Tl4Ta2S11 (P-1); PBE+D3 (remark: D3 may have made this false); V/N 26.4 Å³/atom [experiment: volume 25.74 Å³/atom (diffraction)]
disodium trititanate (P21/m); PET-MAD (a learned potential that was trained on r2SCAN), at its own relaxed structure and not DFT's; V/N 12.1 Å³/atom [experiment: volume 12.16 Å³/atom (diffraction)]
HfMo2 (Fd-3m); AM05; formation enthalpy -0.15 eV/atom [experiment: formation enthalpy -19.2 kJ/mol (powder, high-temperature direct synthesis calorimetry)]
Mo3Sb7 (Im-3m); revPBE; sound velocity, longitudinal 4.57 km/s; shear wave velocity 2.51 km/s; T_Debye 293 K [experiment: Debye temperature 283 K (polycrystal, calorimetric, relaxation calorimetry)]
calcium subnitride (R-3m); vdW-DF2; orientation-averaged shear modulus G 15.0 GPa; E_iso 39.3 GPa; isotropic Poisson's ratio 0.309; C11 99.3 GPa; C12 27.5 GPa; C13 6.1 GPa
B1 silver(I) chloride; SCAN; bulk modulus B0 53 GPa [experiment: bulk modulus 44.1 GPa (298 K, adiabatic)]
δ-tantalum mononitride; MS2; lattice constant a 4.379 Å [experiment: a = 4.336 Å (δ, fcc)]
A15 Mo3Ga (Pm-3n); MS2; V/N 14.9 Å³/atom [experiment: volume 15.05 Å³/atom (45 K, diffraction)]
ZrGeO4 (I41/a); optB88-vdW; lattice constant a 4.904 Å; length of lattice vector c 10.653 Å [experiment: a = 4.866, c = 10.55 Å]
double perovskite caesium sodium bismuth chloride; r2SCAN meta-GGA; V/N 32.3 Å³/atom [experiment: volume 31.87 Å³/atom (298 K, diffraction)]
Li2SO4·H2O (P21); revPBE+D3; optical permittivity ε_opt 2.30
thallium selenide iodide (P4/mnc); r2SCAN+D3; V/N 37.4 Å³/atom [experiment: volume 37.04 Å³/atom (diffraction)]
TlAsSe2 (P21/c); r2SCAN meta-GGA; formation enthalpy -0.29 eV/atom
rocksalt calcium monoselenide (Fm-3m); LAK; formation enthalpy -2.23 eV/atom [experiment: formation enthalpy -88 kcal/mol (298 K)]
BIBO (BiBO); vdW-DF-cx; lattice constant a 7.276 Å; lattice parameter b 4.794 Å; length of lattice vector c 6.512 Å; unit-cell angle β 104.43 degrees [experiment: a = 7.116, b = 4.993, c = 6.508 Å (monoclinic, crystal structure from earlier work, on the paper's own axes)]
monoclinic MoO2 (P21/c); r2SCAN0; formation enthalpy -2.07 eV/atom [experiment: formation enthalpy -588.9 kJ/mol (298 K)]
orthorhombic cadmium orthostannate; r2SCAN meta-GGA; formation enthalpy -1.55 eV/atom
pyrite-type platinum diarsenide; LAK; lattice constant a 6.091 Å [experiment: a = 5.94 Å (sperrylite, pyrite type, X-ray diffraction)]
strontium aluminum niobate (Fm-3m); B3LYP; static k value 30.1 [experiment: static permittivity 31 (ceramic, microwave frequency)]
cadmium germanium diphosphide chalcopyrite; DFT (PBE); formation enthalpy -0.12 eV/atom [experiment: formation enthalpy -97.2 kJ/mol, or -0.252 eV/atom]
chalcopyrite silver aluminum diselenide (I-42d); BLYP; formation enthalpy -0.76 eV/atom
beta-manganese monosulfide; r2SCAN+rVV10; formation enthalpy -1.10 eV/atom [experiment: formation enthalpy -47.6 kcal/mol (β, sphalerite, 298 K)]
alpha-Zr (P63/mmc); r2SCAN+D4; V/N 23.4 Å³/atom [experiment: volume 23.28 Å³/atom (diffraction)]
omega-tungsten diboride; DFT-LDA; lattice constant a 2.981 Å; length of lattice vector c 13.868 Å [experiment: a = 2.983, c = 13.879 Å (diffraction)]